First-principles data

With optB88-vdW, we obtain for Sn3Ge8Si (P3m1) a compression modulus of 49 GPa.
Calculations on the titanium phosphide Ti3P (Pm-3n) with r2SCAN meta-GGA yield a density of states N(E) averaged over approximately EF ± 0.2 eV of 1.338 states/eV per atom.
With MACE-MPA-0+D3(BJ) (machine-learned potential), we obtain for rhombohedral Al4C3 (R-3m) (remark: without LO-TO splitting) a highest Γ-point phonon frequency of 798 cm-1. When it is measured, the highest zone-centre phonon is 864.4 cm⁻¹ (powder, Raman).
Calculations on MgSc2C (R-3m) (on the lattice of MgSc2O) with vdW-DF3-opt1 yield a density of states N(E) averaged over approximately EF ± 0.2 eV of 0.805 states/eV per atom and an average Fermi velocity of 2.460 10⁵ m/s.
Calculations on BeZn3STe3 (R3m) with DFT (PBEsol) yield a ΔEf of -0.44 eV atom⁻¹.
Calculations on Sc2Se2Te (Immm) (external pressure of 1 GPa) with AK13 yield a calculated band gap of 1.32 eV.
Calculations on half-Heusler TiPtGe (external pressure of 12 GPa) with PET-OMat-S (machine-learned potential) yield an atomic volume of 16.7 Å^3/atom.
With PET-OMat-S (machine-learned potential), we obtain for the manganese cobalt germanide Mn3Co4Ge2 (P-3m1) an atomic volume of 11.9 Å^3/atom.
Calculations on Sb3AlNAs3 (Cm) (same cell size and shape as In3AlNAs3) with r2SCAN meta-GGA yield a calculated band gap of 0.00 eV.
With HSE06 hybrid DFT, we obtain for RbMgTeI (P3m1) a calculated min. direct gap of 3.275 eV and a hole effective mass (harmonic mean over directions) of 0.504 m0.
With DFT (PBEsol), we obtain for L12 Pt3Ga an atomic volume of 14.7 Å^3/atom. Experimentally, Pt3Ga (P4/mbm) has a volume of 14.76 Å³/atom (diffraction).
Calculations on the calcium scandium tungsten oxide Ca2ScWO6 (C2/m) with r²SCAN+D3(BJ)-ATM yield a ΔEf of -3.16 eV atom⁻¹.
With rev-vdW-DF2, we obtain for 1T-PtS2 (P-3m1) (+2.25% [1-100]/[0001] shear strain) (remark: without LO-TO splitting) a highest Γ-point phonon frequency of 334 cm-1. In experiments on PtS2 (P-3m1), the highest zone-centre phonon is 343 cm⁻¹ (film, Raman).
With r2SCAN meta-GGA, we obtain for Ta5Cr (P4/mmm) a lowest optical phonon frequency at Γ (imaginary shown as negative) of 40.92 cm-1.
Calculations on Sn4Se2STe (Cmmm) with r2SCAN meta-GGA yield a ΔEf of -0.36 eV atom⁻¹.
With r²SCAN0, we obtain for the barium cobalt fluoride BaCo2F6 (P-31m) (+0.8% axial strain in the [11-20] direction) a calculated band gap of 6.41 eV.
With r2SCAN meta-GGA, we obtain for the scandium indium gallium nitride Sc2InGaN4 (Cmmm) a maximum first-shell Sc–neighbour separation r_max of 2.276 Å.
With DFT (PBEsol), we obtain for SrLi (P4/mmm) an atomic volume of 36.7 Å^3/atom.
With HISS+SOC, we obtain for L12 TaRh3 (+2.4% axial strain in the [001] direction) a calculated band gap of 0.00 eV.
Calculations on LaYV2O8 (I-4m2) (at 6 GPa) with r2SCAN meta-GGA yield a ΔV/V of -4.248 %.
With WC, we obtain for the Mg-La-Y compound MgLa2Y (P4mm) (under biaxial strain of +1.6% in the (001) plane, other dimensions fixed) a density of states N(E) averaged over approximately EF ± 0.2 eV of 1.395 states/eV per atom and an average Fermi velocity of 2.659 10⁵ m/s.
With HSE06 hybrid DFT, we obtain for the indium bismuth tantalum oxide InBiTa2O8 (P-1) a calculated min. direct gap of 4.490 eV.
With r2SCAN meta-GGA, we obtain for La2PtTe (R-3m) a crystal density of 7.972 g cm⁻³, a mean distance to the closest neighbouring atom of 3.079 Å, a lattice parameter along the a axis of 4.318 Å, a c lattice constant of 23.23 Å and a mean distance d_avg of the 6 nearest atoms from the Te site of 3.336 Å.
Calculations on the Fe-Co-Ni compound FeCoNi2 (P4/mmm) (-1% isotropic strain within the (001) plane) with HSE06 hybrid DFT (remark: without LO-TO splitting) yield a highest Γ-point phonon frequency of 301 cm-1.
With HSE06 hybrid DFT, we obtain for Zr2InAl (P4/mmm) a C13 of 66.30 GPa, a C33 of 175.2 GPa, a C44 of 85.82 GPa, a Poisson's ratio (Voigt–Reuss–Hill average) of 0.258, a polycrystalline longitudinal sound velocity of 5.328 km/s and a polycrystalline transverse sound velocity of 3.044 km/s.
With r2SCAN meta-GGA, we obtain for GaAl3N2Sb2 (P-4m2) a calculated band gap of 0.00 eV.
Calculations on the titanium nitride Ti3N4 (R-3m) with PET-OMAD-S (machine-learned potential) yield an atomic volume of 9.7 Å^3/atom.
With B1WC, we obtain for the zirconium rhodium bismuth antimonide Zr4Rh4BiSb3 (P-43m) a calculated band gap of 1.84 eV.
Calculations on InBF4 (I-42m) with HSE06 hybrid DFT yield an atomic volume of 18.5 Å^3/atom. As measured, InBF4 (Pnma) has a volume of 16.09 Å³/atom (diffraction).
With DFT (PBEsol), we obtain for NbAgCo3Ni (R3m) (+0.75% biaxial strain in the (0001) plane) an atomic volume of 12.3 Å^3/atom.
Calculations on HfPt2Se6 (P-3m1) (at 8 GPa) with MGGAC yield a density of states N(E) averaged over approximately EF ± 0.2 eV of 0.103 states/eV per atom.
Calculations on the iridium palladium nickel silicide IrPdNi2Si2 (P4mm) with HSE06 hybrid DFT yield a ΔEf of -0.70 eV atom⁻¹.